Computed values

intermetallic AlCu in No. 129 / EAM (force field) / mean atomic volume 13.8 Å³/atom; vs measured: AlCu (C2/m): volume 14.03 Å³/atom (diffraction)
InGaPSb in No. 156, under biaxial strain of +2.4% in the (0001) plane / GGA-PBE / mean atomic volume 29.2 Å³/atom
Mn2Fe3Ni7 in Fmmm, -1% biaxial strain in the (001) plane / GGA-PBEsol / mean atomic volume 10.7 Å³/atom
intermetallic AlNi in No. 166 / LDA / mean atomic volume 11.7 Å³/atom; vs measured: AlNi (Pm-3m): volume 11.96 Å³/atom (diffraction)
La2LuAl3O9 in Cmmm, at 5 GPa / GGA-PBE / mean atomic volume 10.4 Å³/atom
GeSi₄C₄Sn in No. 44, under biaxial strain of -1.5% in the (001) plane / PET-OMat-S (machine-learned potential) / mean atomic volume 13.1 Å³/atom
gallium aluminum antimonide GaAlSb₂ in No. 8 / r²SCAN+D3(BJ) / mean atomic volume 28.8 Å³/atom
yttrium scandium indium nitride YSc₂InN₄ in No. 119, under biaxial strain of -1.2% in the (110) plane / PET-OMat-S (machine-learned potential) / mean atomic volume 12.5 Å³/atom
bismuth scandium aluminum oxide Bi₂ScAlO₆ in No. 123, pressure: 6 GPa / GGA-PBEsol / mean atomic volume 11.5 Å³/atom
calcium lead tin oxide CaPbSn₂O₆ in No. 38, pressure: 4 GPa / GGA-PBE / mean atomic volume 13.3 Å³/atom
K₂NaSbCl₆ in No. 225 / PET-OMat-S (machine-learned potential) / mean atomic volume 31.3 Å³/atom
gallium aluminum arsenide Ga₂AlAs₃ in No. 119, under biaxial strain of +2% in the (001) plane / GFN1-xTB (tight binding) / mean atomic volume 23.6 Å³/atom
ScBN₂ in No. 166 / SevenNet-0 (machine-learned potential) / mean atomic volume 8.4 Å³/atom
cadmium copper oxide CdCu₃O₄ in No. 156 / GGA-PBE / mean atomic volume 12.9 Å³/atom
Sn₃S₄Se₂ in No. 156, under biaxial strain of +1.2% in the (0001) plane / MACE-MPA-0+D3(BJ) (machine-learned potential) / mean atomic volume 23.9 Å³/atom
intermetallic CaMgCo₂Al₈ in No. 65, under biaxial strain of -1% in the (001) plane / LDA / mean atomic volume 16.7 Å³/atom